Calculated properties

At the SevenNet-0 (machine-learned potential) level, LuBiAl2O6 [R3, #146] shows a bulk elastic modulus of 143 GPa.
At the PET-OMat-S+D3(BJ) (machine-learned potential) level, ScIn2N3 [Cmc21, #36] shows an average volume per atom of 15 Å^3/atom.
In the lab, ZrO2 (phase not stated) shows an electron affinity of 2.5 eV. According to DFT-LDA, the (100) surface of ZrO2 [P42/nmc, #137] (12.7 Å slab) has an EA of 2.7 eV.
According to rVV10, a 2D form of Ta3NbS8 [P-3m1, #164] (3-layer stack) (remark: doubtful) has an average DOS within approximately ±0.2 eV of the Fermi level of 0.527 states/eV per atom.
According to PET-MAD-S 1.6 (machine-learned potential), the neutral selenium self-interstitial in SnGe5Se6 [Pm, #6] (24-atom supercell, elemental reference states) has an E_form of 1.7 eV.
According to SevenNet-0 (machine-learned potential), a neutral bismuth-on-tellurium antisite defect (site 6 of 7) in GeBiSb3Te7 [P3m1, #156] (36-atom supercell, elemental reference states) (remark: doubtful: it includes the strain energy of another functional's geometry) has an E_form of 0.8 eV.
According to PBE0@PBE, a sheet of InI [Cmcm] (1 layer) has a calculated band gap of 3.6 eV.
According to HSE06@PBE, a 2D form of W4Te3Se5 (remark: doubtful) has an EA of 2.9 eV.
According to r2SCAN+D3(BJ), Sn3S2Se4 [Cm, #8] (remark: doubtful: it includes the strain energy of another functional's geometry) has an E_f of -0.5 eV atom⁻¹.
In experiments on Pt (Fm-3m), the mean surface energy is 2.49 J/m² (by extrapolating the liquid's surface tension to 0 K). At the DFT-LDA level, the (001) surface of face-centered cubic Pt (3.9 Å slab) shows a surface formation energy of 2.4 J m⁻².
As measured, bulk HfO2 (monoclinic, P21/c) has a smallest direct gap of 5.61 eV (powder, 300 K, diffuse reflectance). At the DFT-LDA level, the (100) surface of HfO2 [P42/nmc] (3.5 Å film) shows a calculated minimum vertical band gap of 3.843 eV.
According to MACE-MPA-0+D3(BJ) (machine-learned potential), a neutral indium-site vacancy in InGaSeTe [R3m, #160] (+1% biaxial strain in the (0001) plane of the ordered structure, 28-atom supercell, referenced to the pure elements) has an E_form of 2.0 eV.
According to DFT (PBEsol), the (110) surface of L10 NiFe (10.5 Å slab) has a mean nearest-neighbor separation of 2.446 Å, a distance between the top and bottom atomic planes of the slab of 8.715 Å and a minimum distance between any two atoms of 2.423 Å.
According to DFT (PBEsol), Li4CaMgSi2 [R3m, #160] has a length of lattice vector a of 4.489 Å and a c-axis lattice parameter of 25.17 Å.
At the PBE+D3(BJ) level, a neutral selenium-on-sulfur antisite defect (next to 3 In) in InGa3Se2S2 [P3m1, #156] (32-atom supercell) shows a mean radial shift ⟨Δr⟩ of the defect's first neighbours (negative if inward) of 0.023 Å and a max. displacement of host atoms of 0.032 Å.
At the DFT (PBEsol) level, the (110) surface of CsCl-type MgSc (15.1 Å slab) shows an E_vac − E_F of 3.8 eV.
According to SCAN, KSn2Cl5 [I4/mcm, #140] (remark: doubtful: it includes the strain energy of another functional's geometry) has an E_f of -1.4 eV atom⁻¹.
According to DFT (PBEsol), Si4GeC2Sn [Pm, #6] has a Ge–neighbour distance averaged over the 4 closest atoms of 2.269 Å and a C–neighbour distance averaged over the 4 closest atoms of 2.003 Å.
According to r2SCAN meta-GGA, a neutral scandium-on-gallium antisite defect (site 2 of 2) in InGa5Sc2N8 [P-42m, #111] (32-atom supercell) has a calculated largest gap near E_F of 2.497 eV and a calculated energy of the lowest unoccupied state relative to the highest occupied state of 2.497 eV.
At the DFT (PBEsol) level, Ge substituting for Ga (site 1 of 2) in In3Ga2AlN6 [Cm] (1 in 6) shows a substitutional energy of 1.1 eV.
At the r2SCAN meta-GGA level, substitutional gallium in Si [Ia-3, #206] (1/32 substitution) shows a substitutional energy of 0.4 eV.
According to MACE-MPA-0 (machine-learned potential), a neutral magnesium-site vacancy in MgSe2O5 [Pbcn, #60] (32-atom supercell, elemental reference states) has an E_form of 7.8 eV.
According to DFT-LDA, germanium substituting for phosphorus in PAsO4 [Pnma, #62] (1/8 substitution) has a calculated largest gap near E_F of 4.618 eV and a calculated energy of the lowest unoccupied state relative to the highest occupied state of 0.096 eV.
At the PBE+U level, the (11-20) surface of delafossite YCuO2 [R-3m] (7.0 Å film) (remark: doubtful: it includes the strain energy of another functional's geometry) shows a surface formation energy of 0.9 J m⁻².
According to r2SCAN+rVV10, boron substituting for carbon (site 5 of 5) in Sn6C5Ge [P3m1, #156] (1/15 substitution) has a length of lattice vector a of 3.644 Å, a c-axis lattice parameter of 18.48 Å, a mean dopant–neighbour distance over the 4 closest atoms of 2.222 Å and a per-atom volume change ΔV/V_0 of 0.443 %.
According to PBE+D3(BJ), TaSnTe4 [P2/m, #10] has an average volume per atom of 29 Å^3/atom.
At the SevenNet-0 (machine-learned potential) level, Mn4Si3Ge [R3, #146] shows an E_f of -0.4 eV atom⁻¹.
According to HSE06@PBE, the (11-20) surface of Zn2STe [R3m] (8.1 Å film) has an E_vac − E_VBM of 6.0 eV.
According to DFT (PBEsol), TiVO4 [P-421m] has an average volume per atom of 10 Å^3/atom.
As measured, bulk AlSb (zincblende, F-43m) has a band gap of 1.6 eV (0 K). According to HSE06@PBE, the (11-20) surface of wurtzite AlSb (8.7 Å slab) has a calculated band gap of 1.8 eV.
According to DFT-LDA, the (110) surface of L10 PdAu [P4/mmm] (12.0 Å film) (remark: doubtful) has an average DOS within approximately ±0.2 eV of the Fermi level of 0.692 states/eV per atom.
According to LAK, a 2D form of In2TeSe (remark: doubtful) has an EA of 3.9 eV.